1. ScOBr (Pmmn): an optimally tuned hybrid (PBE-based, with a spin-orbit correction) theoretical difference between the minimum direct gap and the fundamental gap with the optimally tuned hybrid functional 0.00 eV
2. KVS<sub>2</sub> (R-3m): hybrid DFT (HSE06) theoretical energy gap 2.04 eV
3. La<sub>2</sub>Pd<sub>3</sub>Cd<sub>14</sub> (R-3m): DFT (r2SCAN) formation energy per atom -0.37 eV atom⁻¹
4. Cu2SnS4 (R-3m): DFT (PBE) magnetic moment 0.00 μB per atom
5. La<sub>3</sub>Mn<sub>2</sub>Sb<sub>3</sub>O<sub>14</sub> (R-3m): r2SCAN+U formation energy per atom -2.60 eV atom⁻¹
6. Pb2ZrVO6 (I4mm): r2SCAN+U magnetic moment 0.00 μB per atom
7. NiBrCl<sub>2</sub> (P-1): hybrid DFT (HSE06) theoretical minimum vertical gap between the valence and conduction bands 2.15 eV
8. orthorhombic Ni<sub>4</sub>B<sub>3</sub>: DFT (r2SCAN) incompressibility 277 GPa
9. Sr<sub>2</sub>BC<sub>2</sub>N<sub>2</sub>(CN) (Cm): DFT (r2SCAN) theoretical minimum vertical gap between the valence and conduction bands 1.76 eV
10. CaCd<sub>2</sub>S<sub>3</sub> (P-3m1): r2SCAN+rVV10 shear modulus G 38 GPa, Young's modulus E 97 GPa
11. Mn<sub>3</sub>O<sub>4</sub>(OH)<sub>2</sub> (Cm): r2SCAN+U magnetic moment 1.00 μB per atom
12. NaBiO<sub>2</sub> (C2/c): r2SCAN+rVV10 ρ<sub>calc</sub> 7.25 g/cm^3, ΔE vs. competing phases -34 meV per atom, atomization energy per atom 3.87 eV atom⁻¹
13. SOBr<sub>2</sub> (P2<sub>1</sub>/c): hybrid DFT (HSE06) theoretical minimum vertical gap between the valence and conduction bands 3.72 eV
14. CaAgAl (Pnma): DFT (r2SCAN) magnetic moment 0.00 μB per atom
15. ZrOSe (P3m1): QSGW with the vertex bandgap E<sub>g</sub> (QSGW + vertex) 1.67 eV, lowest direct QP bandgap (QSGW incl. vertex correction) 2.42 eV
16. AgCuF5 (P-1): hybrid DFT (HSE06) theoretical minimum vertical gap between the valence and conduction bands 2.15 eV
17. Cr<sub>2</sub>SiB<sub>2</sub> (P6<sub>3</sub>/mmc), without spin polarization: DFT (r2SCAN) shear modulus G 167 GPa, Young's modulus E 411 GPa
18. scheelite NaReO<sub>4</sub>: DFT (PBE) V/N 15.0 A^3/atom
19. P<sub>2</sub>NHBr<sub>6</sub> (P1): r2SCAN+D3 formation energy per atom -0.32 eV atom⁻¹
20. TiOF<sub>2</sub> (P6mm), element: K: r2SCAN+U mean binding energy of potassium in the interstices 2.40 eV atom⁻¹, average K insertion potential vs. K metal 2.40 V, ΔV/V<sub>0</sub> on K insertion 2.1 %, decomposition energy after filling with potassium (negative if stable) 135 meV per atom, magnitude of the volume change per added K atom 3.9 Å3
21. Ba<sub>2</sub>TiPoO<sub>6</sub> (Pmmn): hybrid DFT (HSE06) theoretical minimum vertical gap between the valence and conduction bands 3.67 eV, ρ<sub>calc</sub> 6.98 g/cm^3, ΔE vs. competing phases 36 meV per atom
22. Co<sub>3</sub>Sb<sub>4</sub>O<sub>6</sub>F<sub>6</sub> (I-43m): DFT (PBE) maximum local magnetic moment 2.46 μB, saturation magnetization 0.00 T, energy change from FM to the most stable non-FM ordering -68 meV per magnetic atom
23. EuPt3B (Fd-3m): DFT (r2SCAN) theoretical energy gap 0.00 eV
24. Si<sub>2</sub>ON<sub>2</sub> (Imm2): r2SCAN+rVV10 magnetic moment 0.00 μB per atom
25. Mn<sub>3</sub>Ni<sub>8</sub>Cu<sub>2</sub>Ga<sub>3</sub> (Pmmm): DFT (r2SCAN) ρ<sub>calc</sub> 8.61 g/cm^3, atomization energy per atom 4.23 eV atom⁻¹, N(E<sub>F</sub>) 0.372 per eV per atom
26. Mo3S4 (Amm2): DFT (r2SCAN) formation energy per atom -0.74 eV atom⁻¹
27. RbNa(NO<sub>3</sub>)<sub>2</sub> (C2): hybrid DFT (HSE06) theoretical minimum vertical gap between the valence and conduction bands 4.87 eV
28. Na<sub>2</sub>Al<sub>2</sub>As<sub>2</sub>O (P-6m2): DFT (r2SCAN) V/N 19.4 A^3/atom
29. AgSn2SbSe4 (R-3m): HSEsol theoretical energy gap 0.00 eV
30. KLaO<sub>2</sub> (P6<sub>3</sub>/mmc): DFT (PBE) V/N 19.1 A^3/atom [observed: KLaO2 (R-3m): volume = 18.49 Å³/atom (diffraction)]
31. Rh4Pt2Al7 (R-3m): DFT (r2SCAN) V/N 14.2 A^3/atom
32. TbAgTe<sub>2</sub> (P-42<sub>1</sub>m): hybrid DFT (HSE06) (remark: 4f levels left out) theoretical minimum vertical gap between the valence and conduction bands 1.46 eV